According to GGA-PBEsol, cubic CsPbCl3 (space group Pm-3m) has a K0 of 25 GPa. In experiments on CsPbCl3 (Pm-3m), the bulk modulus is 20.5 GPa (cubic perovskite, 323 K, adiabatic, from single-crystal constants, pulse ultrasonic elastic constants).
At the GGA-PBEsol level, AlMgNi₆C₂ (space group P4/mmm, no. 123) shows an electronic DOS in a window of about ±0.2 eV centered on the Fermi energy of 0.553 states/eV per atom.
According to r²SCAN, Ti₂ZrBa₃O₉ (space group Pmm2, no. 25) (at 1.5 GPa) (remark: doubtful) has a harmonic average of the effective mass of holes over crystal directions of 1.335 mₑ.
At the LDA level, Sn₂FeMn₅ (space group Amm2, no. 38) shows an electronic DOS in a window of about ±0.2 eV centered on the Fermi energy of 1.116 states/eV per atom, a spin polarization around the Fermi energy of -45.73 % and a maximum local spin moment of 2.935 Bohr magnetons.
At the GFN1-xTB (tight binding) level, Si₂CGe (space group R3m, no. 160) (-1.6% (0001) biaxial strain) shows an atomic volume of 16.2 Å³/atom.
At the GGA-PBEsol level, AlNO4 (space group P21) shows a minimum nearest-neighbour distance for Al of 1.765 angstrom.
At the MACE-MPA-0 (machine-learned potential) level, ordered TiSi₀.₆₂₅Ge₀.₃₇₅ (space group Pm, no. 6) (+2% (001) biaxial strain) shows an atomic volume of 15.3 Å³/atom.
According to r²SCAN, NiCo₂Pd (space group P2₁/m, no. 11) has an electronic DOS in a window of about ±0.2 eV centered on the Fermi energy of 0.761 states/eV per atom, a spin polarization around the Fermi energy of -64.89 % and a maximum local spin moment of 1.952 Bohr magnetons.
At the PET-MAD-S 1.6 (machine-learned potential) level, Sc₄YN₅ (space group R3̄m, no. 166) shows a ΔEf of -2.14 eV per atom.
According to GGA-PBE, Ge3Hf3N8 (space group P-6) has an elastic Debye temperature θD of 322.7 K.
According to LDA, ZrMoCN (space group P3m1) (+4.5% shear strain between [0001] and [11-20]) has an electronic DOS in a window of about ±0.2 eV centered on the Fermi energy of 0.697 states/eV per atom and a mean carrier speed at the Fermi energy of 3.210 10⁵ m/s.
At the GGA-PBE level, D022 TiAl3 (space group I4/mmm) (at 6 GPa) shows an electronic DOS in a window of about ±0.2 eV centered on the Fermi energy of 0.413 states/eV per atom and a mean carrier speed at the Fermi energy of 4.750 10⁵ m/s.
At the revPBE level, SrO₂ (space group Cmcm, no. 63) shows a ΔEf of -1.98 eV per atom. In the lab, SrO2 (I4/mmm) shows a formation enthalpy of -641.42 kJ/mol (298 K).
According to PBE+U, NiCuMgF₆ (space group P3̄1c, no. 163) has a lattice parameter a of 5.121 angstrom and a c of 9.007 angstrom.
According to MACE-MPA-0 (machine-learned potential), RuZrHfPb₃O₉ (space group P3m1, no. 156) (remark: without LO-TO splitting) has a highest Γ-point phonon frequency of 735 cm⁻¹.
According to RPBE+D3, AlB₃As₄ (space group P4̄3m, no. 215) (-1.5% (001) biaxial strain) has a harmonic average of the effective mass of holes over crystal directions of 0.222 mₑ, an energy relative to the unstrained structure of 5.063 meV/atom and an avg. in-plane stress (+ = tension) of -3.381 GPa.
According to GGA-PBEsol, ordered Sn₀.₁Si₀.₄Ge₀.₅ (space group R3m, no. 160) (-1.5% (0001) biaxial strain) has an electronic DOS in a window of about ±0.2 eV centered on the Fermi energy of 0.091 states/eV per atom, an energy relative to the unstrained structure of 5.425 meV/atom and an avg. in-plane stress (+ = tension) of -2.514 GPa.
At the LDA level, NbTaVC₃ (space group I4mm, no. 107) shows an electronic DOS in a window of about ±0.2 eV centered on the Fermi energy of 0.412 states/eV per atom.
At the vdW-DF-C09 level, PbHgS2 (space group P-6m2) (remark: doubtful: it includes the strain energy of another functional's geometry) shows a ΔEf of -0.21 eV per atom.
At the GGA-PBEsol level, BiMn (space group Cmcm, no. 63) shows an atomic volume of 21.7 Å³/atom. In the lab, BiMn (P63/mmc) shows a volume of 24.50 Å³/atom (diffraction).
According to GGA-PBEsol, ThCN (space group C2/m, no. 12) has a ΔEf of -0.96 eV per atom.
According to GGA-PBE, C40 CrSi₂ (at 4.5 GPa) has a lattice parameter a of 4.371 angstrom, a c of 6.319 angstrom, a calculated density of 5.153 g/cc, an average nearest-neighbour interatomic distance of 2.455 angstrom, a distance from chromium to the closest atom in its first coordination shell of 2.456 angstrom and a maximum distance from Cr to its first-shell neighbors of 2.527 angstrom. Experimentally, CrSi2 (P6222) at ambient pressure has a density of 4.95 g/cm³ (300 K, bulk sample). Experimentally, CrSi2 (γ hP9, P6222) at ambient pressure has a = 4.42 Å.
According to GGA-PBE, NbTaK₆Se₈ (space group R3, no. 146) has a harmonic average of the effective mass of holes over crystal directions of 1.192 mₑ.
According to PBE+D3(BJ), SnZrS₂Se₂ (space group P3m1, no. 156) (+2% axial strain along [11̄00] at fixed cross-section) has a harmonic average of the effective mass of holes over crystal directions of 0.558 mₑ, an energy relative to the unstrained structure of 3.329 meV/atom and a uniaxial tensile stress (negative in compression) of 2.284 GPa.
At the TASK level, Zn2ZrSiO6 (space group R3) shows a calculated band gap of 5.29 eV.
At the PET-OMAD-S+D3(BJ) (machine-learned potential) level, ordered HfSe₀.₇₅S₁.₂₅ (space group Cm, no. 8) shows a ΔEf of -1.56 eV per atom.
According to r²SCAN, CuLuO₂ (space group R3̄m, no. 166) (at 1.5 GPa) (remark: doubtful) has a harmonic average of the effective mass of holes over crystal directions of 2.106 mₑ.
According to rVV10, InTiP₂ (space group P4/mmm, no. 123) (remark: without LO-TO splitting) has a highest Γ-point phonon frequency of 287 cm⁻¹.
According to Tersoff (force field), high tridymite (SiO₂) (uniaxial [11̄00] strain of -3%) has an atomic volume of 18.0 Å³/atom. Experiment gives unstrained SiO2 (P63/mmc) a volume of 15.23 Å³/atom (diffraction).
According to r²SCAN, Ni₃PtRu₃Fe (space group P4̄m2, no. 115) has a calculated band gap of 0.00 eV.
At the GGA-PBE level, InPS₄ (space group I4̄, no. 82) shows a harmonic average of the effective mass of holes over crystal directions of 0.936 mₑ.
At the HSE06@PBE level, Na₃BS₃ (space group C2/c, no. 15) (under +3% shear between [001] and [010]) shows a calculated band gap of 3.67 eV.